DFT results

Formula & Symmetry & Theory & Bulk modulus [GPa] & observed \\
\hline
rhombohedral Na$_{4}$MgCl$_{6}$ & R-3c & r2SCAN & 22 & - \\
BaSrBiInSeS4 & Cmc21 & r2SCAN+rVV10 & 47 & - \\
hexagonal Dy$_{3}$Ni$_{7}$B$_{2}$ & P6$_{3}$/mmc & r2SCAN & 151 & - \\
orthorhombic copper aluminium diselenide & Pmc2$_{1}$ & r2SCAN+rVV10 & 74 & CuAlSe2 (chalcopyrite, I-42d): bulk modulus 84 GPa \\
monoclinic BaSrCa$_{5}$Bi$_{2}$SiO$_{6}$ & Cm & r2SCAN & 53 & - \\
tetragonal BaBeTe$_{2}$ & I-42d & r2SCAN & 37 & - \\
PbSiO3 & C2/c & r2SCAN+rVV10 & 84 & PbSiO3 (P2/c): bulk modulus 52 GPa (synchrotron X-ray diffraction in a diamond anvil cell with helium) \\
rhombohedral BiRhO$_{3}$ & R3c & r2SCAN & 147 & - \\
beta-NbPd$_{3}$ & Pmmn & r2SCAN & 216 & - \\
monoclinic FeB$_{3}$ & P2$_{1}$/m & r2SCAN & 284 & - \\
hexagonal ScRh$_{6}$SiAs$_{3}$ & P-6m2 & r2SCAN & 208 & - \\
tetragonal LiY$_{2}$Br$_{3}$ & I4/mmm & r2SCAN & 28 & - \\
TiPt6Sn & R-3m & r2SCAN & 237 & - \\
orthorhombic Na$_{5}$WSbSe$_{8}$ & Pnc2 & r2SCAN+rVV10 & 20 & - \\
orthorhombic Tl$_{3}$NbS$_{4}$ & Fdd2 & r2SCAN+rVV10 & 20 & - \\
trigonal dititanium carbide & R-3m & r2SCAN & 143 & - \\
cubic Ti$_{8}$W$_{17}$Al$_{7}$ & Fm-3m & r2SCAN & 208 & - \\
orthorhombic chromium molybdate & Pbcn & r2SCAN & 60 & Cr2Mo3O12 (monoclinic P2_1/a (alpha), P21/c): bulk modulus 28.7 GPa (high-pressure synchrotron powder XRD) \\
rhombohedral LiSrYbAlSbSe$_{2}$ & R-3m & r2SCAN & 47 & - \\
trigonal LiW$_{4}$Si$_{9}$P$_{15}$ & P-3m1 & r2SCAN+rVV10 & 54 & - \\
double perovskite Ba2ScNbO6 & Fm-3m & r2SCAN & 160 & - \\
cubic RaB$_{6}$ & Pm-3m & r2SCAN+rVV10 & 149 & - \\
LiLa4Te5 & I4 & r2SCAN+rVV10 & 49 & - \\
GaCl3 & R-3 & r2SCAN+rVV10 & 22 & - \\
NiPd3Si4 & P21/m & r2SCAN & 167 & - \\
monoclinic Ni$_{4}$GaGe$_{3}$ & Pm & PBEsol & 155 & - \\
hexagonal CuAu$_{6}$Al$_{2}$ & P-62m & r2SCAN & 145 & - \\
triclinic NaGdCd$_{10}$O$_{8}$S$_{4}$ & P1 & r2SCAN & 69 & - \\
triclinic Mg$_{7}$MnInGa$_{7}$Al$_{8}$O$_{32}$ & P1 & r2SCAN & 202 & - \\
monoclinic LiGeO$_{2}$F & P2$_{1}$/m & r2SCAN+rVV10 & 159 & - \\
trigonal Y$_{2}$BiO$_{2}$ & P-3m1 & r2SCAN & 99 & - \\
monoclinic Li$_{3}$Hf$_{9}$Ni$_{3}$Pd$_{5}$PtAl$_{3}$Sn$_{6}$ & Cm & r2SCAN & 133 & - \\